Simulation summary

Formula, Symmetry, Case, lab value, Functional, Remark, Result
Cu2ZnSnS4, I-4, -, "volume = 20.02 Å³/atom (293 K, diffraction)", PET-OMat-S+D3(BJ) (machine-learned potential), -, cell volume per atom 19.5 Å^3/atom
CaAgRhH₆, "F-43m, cubic", +0.75% uniaxial strain along [001], -, DD-r2SCANH, -, calculated bandgap energy 3.92 eV
tetragonal rutile SnO₂, -, +0.75% biaxial strain in the (100) plane, "unstrained SnO2 (rutile, P42/mnm): highest zone-centre phonon = 777 cm⁻¹ (single crystal, B2g mode)", PET-MAD-S 1.6 (machine-learned potential), without LO-TO splitting, ω_max(Γ) 753 cm⁻¹
SnGeSi₄, "P3m1, trigonal", -, -, HISS, -, calculated bandgap energy 0.87 eV
Sn₂S₂SeTe, "P3m1, trigonal", -, -, HSE06+D3(BJ), -, B_0 40 GPa
GaAl₃N₂P₂, "P3m1, trigonal", +3% biaxial strain in the (0001) plane, -, MACE-MPA-0 (machine-learned potential), -, lowest optical phonon frequency at Γ (imaginary shown as negative) 88.72 cm⁻¹
IrCuMg₄, "P4/mmm, tetragonal", -, -, HSE06, -, B_0 52 GPa
Pt₅Sn, "P-1, triclinic", -, -, r2SCAN, -, a-axis lattice constant 4.048 Å; b-axis lattice constant 4.821 Å; unit-cell edge length c 5.645 Å; calculated density 18.96 g/cm³; average nearest-neighbour interatomic distance 2.795 Å; mean nearest-neighbour (NN) distance of tin for a coordination number of 12 2.831 Å
Al2Se2S, Cm, -, -, HSE06+D3(BJ), -, calculated minimum direct band gap 3.157 eV; hole conductivity effective mass (directional harmonic mean) 0.746 m0; Voigt–Reuss–Hill shear modulus 22.05 GPa; polycrystalline Young's modulus (Hill) 57.33 GPa; polycrystalline Poisson's ratio ν (Hill average) 0.300
CaAu₂, "Imma, orthorhombic", -, -, HSE06, -, enthalpy of formation -0.67 eV atom⁻¹
KLi₂Cu₃P₂, "R-3m, rhombohedral", -, -, PET-OMAD-S (machine-learned potential), -, elastic constant C44 36.33 GPa; polycrystalline Poisson's ratio ν (Hill average) 0.270; polycrystalline longitudinal sound velocity 4.413 km s⁻¹; polycrystalline transverse sound velocity 2.478 km s⁻¹; Debye temperature from elastic constants 319.7 K
In₄AsPBi₂, "I-4, tetragonal", +1.5% biaxial strain in the (001) plane, -, r2SCAN, without LO-TO splitting, ω_max(Γ) 286 cm⁻¹